DFT results

Crystal & Space group & experiment & Method & V/N [Å³ per atom] \\
\hline
LiYUS₄ & Imma, no. 74 & - & r2SCAN+rVV10 & 25.0 \\
C₁₂H₁₁ClFeO & P2₁, no. 4 & - & r2SCAN+rVV10 & 9.8 \\
Mn(NH₂SO₃)₂·4H₂O & P2₁/c, no. 14 & - & r2SCAN+U+rVV10 & 8.8 \\
Y₃CoCu & C2/m, no. 12 & - & r2SCAN & 23.8 \\
LaNi₃ZnAl & P2/m, no. 10 & - & r2SCAN & 15.5 \\
Ag₆ZnIn₂ & P4₂/mnm, no. 136 & - & r2SCAN & 17.9 \\
C₉H₈Cl₃NO₂ & P1̄, no. 2 & volume = 11.89 Å³/atom (298 K, diffraction) & r2SCAN+rVV10 & 11.1 \\
Rb₂ZnCl₂F₂ & I4/mmm, no. 139 & - & r2SCAN & 21.6 \\
Au₂Ge & C2/m, no. 12 & - & r2SCAN & 18.5 \\
Ba₃Ca₂Au₄Zn₂ & P3̄m1, no. 164 & - & r2SCAN & 30.3 \\
La2CoCuAg & P21/m & - & r2SCAN & 23.7 \\
KTP-type RbTiO(AsO₄) & - & volume = 14.90 Å³/atom (295 K, diffraction) & r2SCAN & 14.9 \\
Na₄TaNb₃N₈ & R3̄m, no. 166 & - & r2SCAN & 11.9 \\
SrPtZnGe₂ & I4̄m2, no. 119 & - & r2SCAN & 19.7 \\
TaWIr₂ & Pmmm, no. 47 & - & r2SCAN & 15.3 \\
Cd₅ZnBr₁₂ & C2/m, no. 12 & - & r2SCAN+rVV10 & 28.1 \\